| Compound | Symmetry | Case | Theory | Remark | Magnetization M [μB per atom] | lab value |
|---|---|---|---|---|---|---|
| In1 Li1 Mn4 Rh6 | I4/mmm | - | DFT-PBEsol | - | 1.25 | - |
| B1 Fe2 Mn1 | I4̄ | (100) facet, 8.3 Å thick layer | DFT-PBEsol | doubtful | 0.58 | - |
| CsCl-type ZrCo | - | (110) facet, 13.3 Å thick layer | DFT (r2SCAN) | not the ground state | 0.34 | - |
| Al3 Cu1 Fe2 | P4/mmm | (110) facet, 4.1 Å thick layer | DFT (r2SCAN) | - | 0.87 | - |
| CsTbS2 | R-3m | (11-20) surface, 8.1 Å film | hybrid DFT (HSE06) | - | 1.50 | - |
| Au1 Fe2 Pd6 | Fmmm | - | DFT-PBEsol | - | 0.89 | - |
| CdI2-type VBr₂ | - | two-dimensional crystal, layer count 4 | r2SCAN+D3(BJ) | not the ground state | 1.00 | - |
| Co1 I2 O6 | P2₁ | - | DFT-PBEsol | - | 0.33 | - |
| Cu1 Mn4 O8 | C2/m | (100) facet, 3.8 Å thick layer | DFT (r2SCAN) | - | 1.00 | - |
| Ni2 Pt1 | I4₁/amd | (001) facet, 5.5 Å thick layer | DFT-PBEsol | - | 0.67 | - |
| La1 Mg2 Zn2 | - | (100)-oriented slab, ≈9-Å-thick layer with the outermost La substituted by Ce, indices in the ordered crystal's lattice basis | hybrid DFT (HSE06) | - | 0.17 | - |
| Cl6 Hg1 K2 Mn1 | P1̄ | (110) facet, 10.8 Å thick layer | hybrid DFT (HSE06) | not the ground state | 0.50 | - |
| Hg2 U1 | P6/mmm | (112̄0) facet, 12.7 Å thick layer | TASK | - | 1.36 | - |
| scheelite-type DyVO₄ | - | (001) facet, 5.6 Å thick layer | DFT-PBEsol | - | 0.83 | - |
| F5 Rb2 Ti1 | Immm | (010) facet, 12.6 Å thick layer | DFT-PBEsol | - | 0.12 | - |
| As2 Cd2 Co1 O8 | P1̄ | - | hybrid DFT (HSE06) | - | 0.23 | - |
| NaDySe2 | R-3m | - | PBEsol+SOC | - | 1.23 | - |
| Al1 Ni2 Pt3 | Cmmm | (010) facet, 11.6 Å thick layer | hybrid DFT (HSE06) | doubtful: the cells may be in different spin or electronic states, so their differences needn't come from the stated change | 0.47 | - |
| PdNi2 | P-3m1 | (10-10) surface, 9.0 Å film | hybrid DFT (HSE06) | - | 0.76 | - |
| AgCoCl3 | Cmc21 | sheet, 2 layers | rVV10 | not the ground state | 0.60 | - |
| Co5Cu | P-6m2 | (11-20) surface, 7.4 Å film | DFT-PBEsol | - | 1.40 | - |
| Fe6Mn2Co | R-3 | - | PBEsol+SOC | - | 1.88 | - |
| Au2 Mg1 Mn1 | - | (110)-oriented slab, approximately 9 Å thick, with Zn on the outermost Mg sites | DFT (r2SCAN) | - | 1.14 | - |
| Ga5 Mn2 | P4/mbm | - | hybrid DFT (HSE06) | - | 0.96 | saturation moment per atom 0.3871 μB (magnetisation measurement) |
| Co5NiCu | R3m | (11-20) surface, 4.9 Å film | DFT-PBEsol | - | 1.35 | - |
| D022 VPd₃ | - | (100) facet, 5.7 Å thick layer | BLYP | not the ground state | 0.52 | - |
| Co1 Cu1 Ru2 | P6̄m2 | (112̄0) facet, 5.2 Å thick layer | hybrid DFT (HSE06) | - | 1.41 | - |
| Ga1 Ru1 U1 | P6̄2m | (101̄0) facet, 17.4 Å thick layer | DFT (r2SCAN) | - | 0.72 | - |
| Cl6 Cs2 Na1 Ti1 | Fm3̄m | (110) facet, 7.3 Å thick layer | DFT (LDA) | - | 0.10 | - |
| Fe1 In1 O8 Ta2 | Cm | - | DFT (r2SCAN) | - | 0.42 | - |
| Cl2 H4 O2 V1 | C2/m | - | hybrid DFT (HSE06) | not the ground state | 0.33 | - |
| Co3PtNi2 | P3m1 | (11-20) surface, 7.7 Å film | HSEsol | - | 1.34 | - |